optB88-vdW predicts that ordered InGa0.5Al0.5O3 in P-6m2, no. 187 (+0.8% [0001] uniaxial strain) has a hole effective mass (harmonic mean over directions) of 1.868 m₀. MACE-MPA-0 (machine-learned potential) gives ordered Si0.5Ge0.5 in P21/m, no. 11 (+2% isotropic strain within the (001) plane) an E_strain of 8.576 meV per atom and a half-trace of the in-plane stress tensor (compression negative) of 3.063 GPa. r2SCAN meta-GGA predicts that Ba3Al2Sn2 in Immm, no. 71 (+0.8% isotropic strain within the (001) plane) has a calculated band-gap energy of 0.0 eV. GFN1-xTB (tight binding) gives ordered W0.5Mo0.5S1.5Se0.5 in Pm, no. 6 a calculated minimum direct band gap of 1.240 eV. PET-MAD-S 1.6 (machine-learned potential) gives LuAgSSe in I41md, no. 109 an incompressibility of 76 GPa. PBE+U gives BaCuVF7 in C2, no. 5 a formation enthalpy of -3.1 eV/atom. GGA-PBEsol gives bcc Fe in Im-3m (-2.4% uniaxial strain along [001]) an atomic volume of 11 Å3/atom. Measurements on unstrained Fe (Im-3m) find a volume of 11.78 Å³/atom (diffraction). GGA-PBEsol predicts that Cd3Zn3S5Se in P3m1, no. 156 has a formation enthalpy of -0.7 eV/atom.